Simulation summary

r²SCAN+rVV10 run on KDyO2(10-14) slab (#166), atoms: as cut (remark: 4f levels left out) finished: ionisation potential from a semi-local functional = 4.92 eV, electron affinity χ from a semilocal functional = 0.49 eV
r²SCAN, against HSE06's band edges run on Cu6Zn3Sn3Se4S8 (Cm), Cr on Cu's site finished: donor CTL below the CB minimum = 0.18 eV, ionisation energy of the defect's deepest level with respect to the closer band edge = 0.18 eV, photon energy ħω_max at the maximum of the defect emission band = 0.64 eV, classical capture barrier = 1.04 eV
DFT-r2SCAN run on wurtz-kesterite Li2ZnSnSe4(011) slab finished: surface formation energy = 0.30 J/m²
DFT-r2SCAN run on Pr2N (#166) finished: modulus of elasticity in shear = 19 GPa, Young's modulus E = 50 GPa
DFT-r2SCAN run on TiTaSi (#70) finished: ρ_calc = 9.02 g cm⁻³, decomposition energy ΔEd (compound minus competing phases) = -2 meV atom⁻¹, atomisation energy per atom = 6.45 eV/atom, total DOS at the Fermi energy = 0.66 per eV per atom
DFT-r2SCAN run on pyrochlore gadolinium stannate finished: ρ_calc = 7.67 g cm⁻³, decomposition energy ΔEd (compound minus competing phases) = -91 meV atom⁻¹, atomisation energy per atom = 5.93 eV/atom
DFT-HSE06 run on ZrW2O8 (C2/m) finished: calculated smallest valence-to-conduction band separation at the same k-point = 4.77 eV [experimental value: ZrW2O8 (P213): band gap = 4.0 eV]
the study of adsorption in the RPA (on RPBE's orbitals and structures) run on Pd4Au3Pb(001) slab (#139) finished: random-phase approximation (RPA) energy of atop-bound H minus that at its lowest-energy alternative site = 0.66 eV
DFT-r2SCAN run on Y4Fe3Al16 (Pm) finished: modulus of elasticity in shear = 57 GPa, Young's modulus E = 140 GPa
r²SCAN, from the Fermi surface run on Cr3Ni12Zn (#123) finished: mean plasma frequency = 2.88 eV
r²SCAN+rVV10 run on In3AlSb4 (P-43m), (110) surface finished: surface formation energy = 0.60 J/m²
DFT-HSE06 run on KCd(OCN)3 (#62) finished: calculated bandgap = 5.80 eV
scattering in proportion to the density of states in r²SCAN with spin-orbit coupling run on LaMgGa (#189), temperature: 300 finished: Seebeck coefficient α (no doping, 300 K, 1/τ ∝ DOS) = 18 uV/K
DFT-r2SCAN run on Ca2IrSi (#11) finished: heat of formation = -0.64 eV/atom
r²SCAN+rVV10 run on TiSn15H64(001) slab (#1) finished: surface formation energy = 0.08 J/m²
DFT-HSE06 run on NaLuO2 (R-3m) finished: calculated bandgap = 5.59 eV
r²SCAN+U run on pyrochlore gadolinium ruthenate finished: atomic volume = 12.2 Å^3/atom
r²SCAN+U run on Zn3MnFe8O16 (#115) finished: ρ_calc = 5.21 g cm⁻³, decomposition energy ΔEd (compound minus competing phases) = 0 meV atom⁻¹
r²SCAN+U+rVV10 run on CuAs2O6 (C2/m) finished: ρ_calc = 5.83 g cm⁻³, decomposition energy ΔEd (compound minus competing phases) = -39 meV atom⁻¹
DFT-r2SCAN run on Ru7IrO16 (#71) finished: total magnetic moment per atom = 0.03 μB per atom
DFT-r2SCAN run on CeMnSi (#129) finished: B0 = 62 GPa
DFT-HSE06 run on wurtzite-stannite Cu2HgSiSe4 finished: calculated smallest valence-to-conduction band separation at the same k-point = 1.08 eV, ρ_calc = 6.11 g cm⁻³, decomposition energy ΔEd (compound minus competing phases) = -24 meV atom⁻¹ [experimental value: density = 6.248 g/cm³ (wurtz-stannite, 300 K, X-ray)]
r²SCAN+U run on Mn5Fe4O12 (#2) finished: B0 = 167 GPa
DFT-r2SCAN run on Ti6ON2(111) slab (#136) finished: surface formation energy = 2.48 J/m²